With r2SCAN+D3(BJ), we obtain for Bi4Te4SO in P2/m a mean atomic volume of 29.7 Å³/atom. Calculations on a neutral Ga vacancy in Ga2Al5BAs8 in Fmm2 (32-atom cell, from the pure elements) with HSE (remark: doubtful: it includes the strain energy of another functional's geometry) yield an E_f of 4.37 eV. With DD-PBE0, we obtain for Zn4SiGeO8 in I-4 a median optical transition energy E_med of 13.64 eV. With GGA-PBEsol, we obtain for ordered Cd0.25Hg0.25Zn0.5Te0.25Se0.75 in Pm a ρ of 6.269 g/cc, a mean NN distance of 2.542 Å, a lattice parameter along the a axis of 7.009 Å, a lattice parameter b of 4.199 Å, a length of lattice vector c of 7.273 Å and a lattice angle β of the conventional cell of 90.01 deg. Calculations on a neutral Zr antisite on the Sn site in Ba2ZrSnO6 in Fm-3m (relative to the pure elements, supercell of 40 atoms) with DFT-LDA (remark: doubtful: it includes the strain energy of another functional's geometry) yield an E_f of -5.12 eV. Calculations on UPtGa in P-62m with PET-OMat-S (machine-learned potential) yield a mean atomic volume of 19.6 Å³/atom. Calculations on a neutral vacant Se site (site 2 of 4) in Pb6SSe4Te in P1 (relative to the pure elements, supercell of 36 atoms) with HSE (remark: doubtful: it includes the strain energy of another functional's geometry) yield an E_f of 2.41 eV. Calculations on Ti6O7 in C2/m with HSE yield a density of states N(E) averaged over approximately EF ± 0.4 eV of 0.190 states/eV per atom. With GGA-PBEsol, we obtain for the IrCo2Pt(10-10) surface in R-3m (film 7.6 angstroms in thickness) a workfunction of 5.10 eV. Calculations on neutral interstitial O in YTiNO2 in I2_12_12_1 (relative to the pure elements, supercell of 40 atoms) with DFT-LDA (remark: doubtful: it includes the strain energy of another functional's geometry) yield an E_f of 0.12 eV. With r²SCAN, we obtain for the MnRhP(010) surface in Pnma (film 5.4 angstroms in thickness) (remark: doubtful) a surface energy of 1.68 J m⁻². With GGA-PBEsol, we obtain for PbCuF4 in C2/m a formation enthalpy of -1.88 eV atom⁻¹. With AM05, we obtain for Ca2AuAsO6 in C2/m a calculated band-gap energy of 1.83 eV. With PET-OMat-S (machine-learned potential), we obtain for Ir4Zn5 in I4/mmm a mean atomic volume of 14.2 Å³/atom. With r²SCAN, we obtain for the (110) surface of NbCuAl in I4mm (16.2 Å film) a density of states N(E) averaged over approximately EF ± 0.2 eV of 0.445 states/eV per atom. Calculations on Ru3Ni3GeSi2 in P-62m with r²SCAN yield a density of states N(E) averaged over approximately EF ± 0.4 eV of 0.724 states/eV per atom. With HSE, we obtain for a Ca-for-K substitution in a sheet of KOsOCl4 (substituted fraction x = 1/4) (remark: doubtful: this k-mesh is coarse for a metal) a workfunction of 7.30 eV. Calculations on Sr4HfTi3O11 in Pm with SevenNet-0 (machine-learned potential) yield a mean atomic volume of 13.5 Å³/atom. With r²SCAN, we obtain for a neutral Ge antisite on the Se site in La5GeSe4 in I4/m (30 atoms per supercell) an average outward breathing displacement of the defect's nearest neighbours of -0.054 Å and a greatest distance moved by any host atom of 0.063 Å. With optB86b-vdW, we obtain for a Sn-for-Ge substitution (9-fold site) in Ta4Pt5Ge5 in P1 (substituted fraction x = 1/10) (remark: doubtful: it includes the strain energy of another functional's geometry) an energy of substitution of 0.02 eV. With HSE, we obtain for the (11-20) surface of BaPt3 in R-3m (6.8 Å film) a calculated band-gap energy of 0.00 eV. With r2SCAN+SOC, we obtain for a Pb-for-Ag substitution (11-fold site) in La2Ag3Cu2 in C2/m (substituted fraction x = 1/12) a density of states N(E) averaged over approximately EF ± 0.4 eV of 0.573 states/eV per atom. With DFT-LDA, we obtain for a Hg-for-In substitution (site 2 of 2) in NaScIn2Cl6 in R3 (substituted fraction x = 1/8) an energy of substitution of 1.67 eV. With vdW-DF2, we obtain for a neutral Cd antisite on the Pb site (site 2 of 2) in Pb3Cd2S5 in C2/m (30 atoms per supercell) a calculated widest band gap in the vicinity of the Fermi level of 1.309 eV and a calculated energy of the lowest unoccupied state relative to the highest occupied state of 1.309 eV. Calculations on Ba2SrSnO in P4/mmm with GGA-PBEsol yield a formation enthalpy of -1.47 eV atom⁻¹. With r²SCAN, we obtain for Sn substituting for Sb (next to 4 Al) in GaAl4As2Sb3 in Cm (1 in 18) a lattice parameter along the a axis of 22.03 Å, a lattice parameter b of 4.189 Å, a length of lattice vector c of 5.983 Å, an average distance from the dopant site to its 4 nearest neighbors of 2.637 Å and a relative change in mean atomic volume of -0.007 %. With HSE06+D3(BJ), we obtain for an As-for-S substitution in 2H-tin disulfide (substituted fraction x = 1/18) (remark: doubtful: it includes the strain energy of another functional's geometry) an energy of substitution of 2.53 eV. With r²SCAN, we obtain for a Cr-for-vanadium substitution (site 2 of 2) in V4InC2As in P-6m2 (substituted fraction x = 1/16) a lattice parameter along the a axis of 3.050 Å, a length of lattice vector c of 12.38 Å, an average distance from the dopant site to its 3 nearest neighbors of 1.990 Å and a relative change in mean atomic volume of -0.409 %. With HSE, we obtain for a neutral I vacancy (site 4 of 4) in Pb2AuI7 in P-1 (30-atom cell, from the pure elements) (remark: doubtful: it includes the strain energy of another functional's geometry) an E_f of 1.18 eV. With r²SCAN, we obtain for α-HoSF (remark: doubtful: the run may have ended in a false, metastable or unconverged electronic or spin state) a mean atomic volume of 16.1 Å³/atom. Experimentally, it has a volume of 16.11 Å³/atom (diffraction). With HSE, we obtain for a neutral Pt interstitial in Pt5GaP in P4/mmm (28-atom cell) a density of states N(E) averaged over approximately EF ± 0.4 eV of 0.230 states/eV per atom. With r2SCAN+D3(BJ), we obtain for LaAt3 in Cmcm (remark: doubtful) an electron effective mass m* of 1.91 m₀.